Simulation summary

Mg2STe [P3m1], +1.2% biaxial strain in the (11-20) plane | PET-OMAD-S (machine-learned potential) | E_strain: 1.445 meV per atom | mean biaxial stress (tension positive): 0.726 GPa
η-Cu2In [P63/mmc] | PBEsol | density ρ: 9.123 g cm⁻³ | mean nearest-neighbor separation: 2.569 angstrom | lattice constant a: 4.397 angstrom | unit-cell parameter c: 5.261 angstrom | mean distance between the Cu site and its first-shell neighbors: 2.784 angstrom [experiment: a = 4.278, c = 5.249 Å (Ni2In type)]
Bi2Te3, sheet, +0.75% biaxial strain in its plane | PET-OMAD-S (machine-learned potential) | lowest zone-center optical phonon frequency (negative if imaginary): 36.94 cm^-1
B4 magnesium sulfide, under biaxial strain of +1.6% in the (0001) plane | GLLB-SC | theoretical min. direct gap: 6.021 eV
CuCdZnO3 [P3m1, trigonal] | PBEsol | cell volume per atom: 12.9 Å³ per atom
NbS2 (niobium disulfide), nanosheet, fixed NbSe2 cell | WC | D(E) averaged from about 0.2 eV below to about 0.2 eV above E_F: 1.072 states/eV per atom
Mg3NH3 [Pm-3m, cubic] | PBE | theoretical min. direct gap: 3.493 eV
Ba10P5ClBr4 [R-3m, rhombohedral] | PET-OMat-S (machine-learned potential) | cell volume per atom: 38.0 Å³ per atom
ordered Ga0.5Sc0.5N [C2/m, monoclinic] | PBEsol | formation energy from the elements: -1.11 eV/atom
MnNiBAs [Pm, monoclinic], pressurized to 6 GPa | PBE | D(E) averaged from about 0.2 eV below to about 0.2 eV above E_F: 0.439 states/eV per atom | spin polarization around the Fermi energy: 4.89 % | largest on-site spin moment: 2.249 μB
InGa2SbAs2 [P3m1, trigonal] | PBEsol | formation energy from the elements: -0.18 eV/atom
wurtzite gallium nitride, under biaxial strain of +3.6% in the (11-20) plane | r²SCAN | theoretical min. direct gap: 1.646 eV [experiment: unstrained GaN (P63mc): band gap 3.34 eV]